We ran MACE-MPA-0 (machine-learned potential) on tetragonal TiSrO3 (space group I4/mcm) and found that its volume is 12.2 Å³/atom. Experimentally, TiSrO3 (I4/mcm) has a volume of 11.84 Å³/atom (diffraction).

We ran LDA on FeP (space group F-43m) and found that its volume is 14.4 Å³/atom. In the lab, FeP (Pna21) shows a volume of 11.65 Å³/atom (diffraction).

We ran PBE on NiZrSi2 (space group Pmn21) (+1.5% biaxial strain in the (100) plane) and found that its volume is 14.8 Å³/atom.

When inverse perovskite InSc3C is calculated with SevenNet-l3i5 (machine-learned potential), the volume is 18.9 Å³/atom.

When Ba2CaHf3O9 (space group Amm2) (+1.2% uniaxial strain along [100]) is calculated with PBE, the volume is 14.6 Å³/atom.

We ran PET-MAD-S 1.6 (machine-learned potential) on GaAlO3 (space group Cm) (-0.8% biaxial strain in the (001) plane) and found that its volume is 9.8 Å³/atom.

We ran PBEsol on SnAuMgAg (space group F-43m) and found that its volume is 18.9 Å³/atom.

We ran MACE-MPA-0 (machine-learned potential) on NbTaAsP (space group Imm2) (+0.75% biaxial strain in the (001) plane) and found that its volume is 16.6 Å³/atom.

We ran PET-MAD-S 1.6+D3(BJ) (machine-learned potential) on NbKS3 (space group R3m) (-1.5% uniaxial strain along [0001]) and found that its volume is 23.1 Å³/atom.

We ran PBE on Si2GeO6 (space group C2) and found that its volume is 13.5 Å³/atom.

We ran PET-OMat-S (machine-learned potential) on WVN2 (space group Imm2) and found that its volume is 9.5 Å³/atom.

We ran PBE on GaAlSb2 (space group P3m1) and found that its volume is 30.4 Å³/atom.

When NbTa3C4 (space group Pmmm) is calculated with PBE, the volume is 11.2 Å³/atom.

We ran PBEsol on NiAl6 (space group R-3m) (-1.2% biaxial strain in the (0001) plane) and found that its volume is 14.8 Å³/atom.

We ran PBE on NbWAl10 (space group P312) and found that its volume is 15.9 Å³/atom.

When rock-salt PbTe (space group Fm-3m) is calculated with r2SCAN, the volume is 34.7 Å³/atom. In the lab, PbTe (Fm-3m) shows a volume of 33.60 Å³/atom (diffraction).